Simulation summary

Q: What does the Bethe-Salpeter equation (on r2SCAN's bands, from HSE06's gap) give for LuScAl₂O₆ (Pmn2₁, no. 31) (gap: HSE06)?
A: The first bright exciton energy (based on the HSE06 gap) is 5.82 eV.

Task: estimate the r2SCAN result for Tc₂Ru₂C (P6₃/mmc, no. 194).
Answer: density ρ 11.14 g/cm³, formation energy with respect to competing phases 53 meV/atom, cohesive energy (E_coh) 6.56 eV/atom and DOS at the Fermi level 0.66 per eV per atom

Q: What does r2SCAN, at 300 K with vibrations give for Ba₄Mo₆O₁₉ (I23, no. 197)?
A: The r2SCAN volume at 300 K including vibrational effects is 14.80 A^3/atom.

Q: What does r2SCAN give for the (110) face of NiF₂ (Pbcn, no. 60)?
A: The surface energy per unit area is 0.71 J m-2.

Task: estimate the r2SCAN result for the (001) surface of Hf2GeSiTe2 (P-4m2).
Answer: surface energy per unit area 0.06 J m-2

Task: estimate the r2SCAN+rVV10 result for Ca3SnTe4 (R-3m).
Answer: V/N 32.1 A^3/atom

Q: What does r2SCAN give for La₃CI₆ (P-1, no. 2)?
A: The density ρ is 4.19 g/cm³, the formation energy with respect to competing phases is 51 meV/atom and the cohesive energy (E_coh) is 4.23 eV/atom.

Task: estimate the r2SCAN+rVV10 result for MgBeTeS (R3m, no. 160).
Answer: magnetic moment per atom 0.00 Bohr magnetons per atom

Q: What does r2SCAN give for Ba2GdSbO6 (Fm-3m)?
A: The shear modulus of elasticity is 80 GPa and the elastic modulus is 202 GPa.

Q: What does r2SCAN give for In₃SbTe₂ (Immm, no. 71)?
A: The magnetic moment per atom is 0.00 Bohr magnetons per atom.

Task: estimate the r2SCAN+U with independent particles and r2SCAN+U's gap result for MnFe₂CrO₆ (P1, no. 1).
Answer: variation of the optical absorption onset with polarisation 0.25 eV, high-frequency dielectric constant ε∞ in the independent-particle approximation 7.28, α(589 nm) 12.71 per μm and theoretical maximum solar cell efficiency for a film 30 nm thick 6.8 %

Q: What does r2SCAN give for Li₂SiAs₂ (Fdd2, no. 43)?
A: The calculated smallest valence-to-conduction band separation at the same k-point is 2.00 eV.

Experimentally, AgInS2 (R-3m) has a volume of 19.76 Å³/atom (diffraction).
Task: estimate the HSE06 result for AgInS₂ (Fd-3m, no. 227).
Answer: V/N 20.0 A^3/atom

Q: What does r2SCAN+U give for NiSiO₃ (R-3, no. 148) (temperature: 300) (remark: without scattering by spins)?
A: The phonon thermal conductivity κph in the direction where it is highest, from the Boltzmann equation with r2SCAN+U at 300 K is 24.21 W/mK, the r2SCAN+U BTE mean phonon thermal conductivity at 300 K neglecting phonon-isotope scattering is 23.79 W/mK, the κL along a at 300 K (BTE, r2SCAN+U) is 24.21 W/mK, the b-axis κL at 300 K from the phonon BTE with r2SCAN+U is 24.21 W/mK and the κL along c at 300 K (r2SCAN+U, phonon BTE) is 21.37 W/mK.

Q: What does PBEsol give for RuBeP (Pnma, no. 62)?
A: The formation energy per atom is -0.24 eV/atom.

Q: What does r2SCAN give for Al₃Ge (Pmma, no. 51) (without spin polarization)?
A: The formation energy per atom is 0.04 eV/atom.

Q: What does r2SCAN give for InSn₂SbO₈ (C2/c, no. 15)?
A: The formation energy per atom is -1.78 eV/atom.

Q: What does r2SCAN give for ScHf3Os4 (Im-3m)?
A: The formation energy per atom is -0.72 eV/atom.

Task: estimate the r2SCAN result for CdZnSeS (R3m).
Answer: compression modulus 60 GPa

Q: What does r2SCAN+rVV10 give for TlCuTeS₃ (P2₁3, no. 198)?
A: The compression modulus is 14 GPa.

Task: estimate the r2SCAN+rVV10 result for BiGeO₄ (P2/c, no. 13).
Answer: plasma frequency along the a axis 2.50 eV, b-axis plasma energy ħω_p 2.07 eV, ωp,c 2.22 eV and plasma frequency maximized over polarization directions 2.67 eV

Q: What does HSE06+D3 give for KCd₂GaTe₄ (I-42m, no. 121)?
A: The calculated smallest valence-to-conduction band separation at the same k-point is 0.70 eV, the calculated band gap including spin-orbit coupling is 0.54 eV, the density ρ is 5.43 g/cm³ and the formation energy with respect to competing phases is 102 meV/atom.

Q: What does r2SCAN give for ThIrSb (P6₃mc, no. 186)?
A: The V/N is 24.1 A^3/atom.

Q: What does r2SCAN give for the (111) face of LiCu₃ (Pm-3m, no. 221)?
A: The electron work function is 3.99 eV.

Task: estimate the PET-MAD corrected by r2SCAN, by classical dynamics at 300 K result for Na₂LaAg(BO₃)₂ (P2₁/c, no. 14) (temperature: 800).
Answer: αL(300 K) from MD with a DFT-corrected MLIP 18.8 10⁻⁶/K

Task: estimate the r2SCAN result for BSb (P63mc).
Answer: magnetic moment per atom 0.00 Bohr magnetons per atom

Task: estimate the r2SCAN+rVV10 result for NaSiB₆ (Cmcm, no. 63).
Answer: formation energy per atom -0.04 eV/atom

Task: estimate the r2SCAN result for TaCu₃Po₄ (Pc, no. 7).
Answer: maximum local magnetic moment 0.83 μ_B, magnetisation μ0M 0.00 T, Fermi-level spin polarization magnitude 0.00 % and magnetic energy difference ΔE = E_other − EFM (lowest-energy other order) -27 meV per magnetic atom

Q: What does r2SCAN+rVV10, from the Fermi surface give for IrBe₂ (Cmcm, no. 63)?
A: The average plasma frequency is 5.84 eV.

Q: What does r2SCAN give for the (111) surface of TaIr (Pmma)?
A: The surface energy per unit area is 2.67 J m-2.

Q: What does r2SCAN give for KSr₂Ta₃O₉ (P-3m1, no. 164)?
A: The density ρ is 7.69 g/cm³, the formation energy with respect to competing phases is 18 meV/atom, the cohesive energy (E_coh) is 6.67 eV/atom and the DOS at the Fermi level is 0.19 per eV per atom.

Q: What does r2SCAN+rVV10 give for Bi3O4F2 (P42/mnm)?
A: The magnetic moment per atom is 0.00 Bohr magnetons per atom.